First-principles data

When Hg3Zn5S5Se3 (P3m1) (+1% biaxial strain in the (0001) plane) is calculated with MACE-MPA-0 (machine-learned potential), the volume is 24.2 Å³/atom.

We ran HSE06 on Li3ClI2 (#44) and found that its calculated smallest direct gap is 5.295 eV.

When GaAlZnNiSc4 (#160) is calculated with PET-OMat-S (machine-learned potential), the C11 is 99.40 GPa, the C12 is 108.7 GPa, the C13 is 44.97 GPa, the C33 is 132.1 GPa and the C44 is 9.65 GPa.

When strontium platinum boride (SrPt2B2) (#70) is calculated with PET-OMat-S (machine-learned potential), the minimum optical phonon frequency ω_min at the Γ point (imaginary modes negative) is 45.27 cm-1.

We ran HSE06 on In4NAs2Sb (#160) (-3% uniaxial deformation along [0001], cell otherwise fixed) and found that its calculated electronic band gap is 0.00 eV.

We ran HSE06 on Cu2K4PSb (#38) and found that its E_form is -0.40 eV/atom.

When Y3GeC (Pm-3m) is calculated with HSE06, the calculated electronic band gap is 0.00 eV.

We ran PBEsol on the Pt-Ni compound Pt7Ni4 (#2) (biaxially strained by +1% in the (010) plane) and found that its distance from platinum to the furthest atom in its first coordination sphere is 2.760 Å and its strain perpendicular to the (010) plane is -0.990 %.

When lead zinc sulfide (Pb3Zn2S5) (#139) is calculated with MACE-MPA-0 (machine-learned potential), the volume is 23.9 Å³/atom.

When the Nb-Ru-In compound Nb3Ru4In (#166) (biaxially strained by -1.5% in the (0001) plane) is calculated with HSE06, the mean density of states in a window of roughly ±0.2 eV centred on E_F is 0.634 states/eV per atom, the strain energy E_s is 9.319 meV/atom and the mean in-plane normal stress in the tension-positive convention is -6.510 GPa.

We ran r2SCAN+D3(BJ) on C8H6S2 (#14) and found that its volume is 11.4 Å³/atom. Experimentally, C8H6S2 (P21/c) has a volume of 11.00 Å³/atom (100 K, diffraction).

We ran rev-vdW-DF2 on TiNAt (#59) and found that its bulk modulus B is 44 GPa.

When the Ti-W-Al compound TiWAl6 (#12) (uniaxially strained by +0.5% along [100]) is calculated with EAM (force field) (remark: doubtful: it relaxed to a cell whose proportions differ from the given one's by over 8%), the volume is 16.9 Å³/atom.

We ran vdW-DF-cx on Ca2LaPt2PdGe3 (Amm2) (remark: doubtful: it includes the strain energy of another functional's geometry) and found that its E_form is -0.87 eV/atom.

When ZrSnPt3Se10 (P3m1) (+1.6% biaxial strain in the (0001) plane, other dimensions held) is calculated with r2SCAN+D3(BJ), the avg. NN distance r_NN is 2.602 Å, the distance from zirconium to the closest atom in its first coordination shell is 2.694 Å and the distance from zirconium to the furthest atom in its first coordination sphere is 2.703 Å.

When TeAsBr (#11) is calculated with PET-OMat-S+D3(BJ) (machine-learned potential) (remark: without LO-TO splitting), the highest Γ-point phonon frequency is 225 cm-1.

When the Co-Ir-Ni-Cu compound CoIrNi2Cu2 (#12) is calculated with PBEsol, the E_form is 0.09 eV/atom.

We ran AM05 on the W-Ta-Ti-Al compound W3Ta2TiAl2 (#6) and found that its mean density of states in a window of roughly ±0.2 eV centred on E_F is 1.048 states/eV per atom.

When Al3Te2Se2 (#12) (biaxially strained by +0.75% in the (100) plane) is calculated with PBEsol, the volume is 23.2 Å³/atom.

We ran MACE-MPA-0 (machine-learned potential) on ScPtAgAl (F-43m) (remark: without LO-TO splitting) and found that its highest Γ-point phonon frequency is 248 cm-1.

We ran PBEsol on Co4RhAl5 (P4/mmm) and found that its volume is 11.6 Å³/atom.

We ran PET-MAD-S 1.6 (machine-learned potential) on ordered AlAs0.75Sb0.25 (#160) and found that its volume is 24.5 Å³/atom.

When CsBe4Sb3 (P4/mmm) is calculated with PBEsol (remark: without LO-TO splitting), the highest Γ-point phonon frequency is 472 cm-1.

When C10H8N6 (#4) (pressure: 0.5 GPa) is calculated with HSE06+D3, the length of lattice vector a is 5.461 Å, the b lattice parameter is 8.781 Å, the unit-cell edge length c is 10.13 Å, the density is 1.455 g/cm3, the avg. NN distance r_NN is 1.161 Å and the distance from hydrogen to the closest atom in its first coordination shell is 1.074 Å. Experimentally, C10H8N6 (P21) has a = 5.541, b = 8.931, c = 10.292 Å (single crystal, 172 K, single-crystal X-ray diffraction, on the paper's own axes).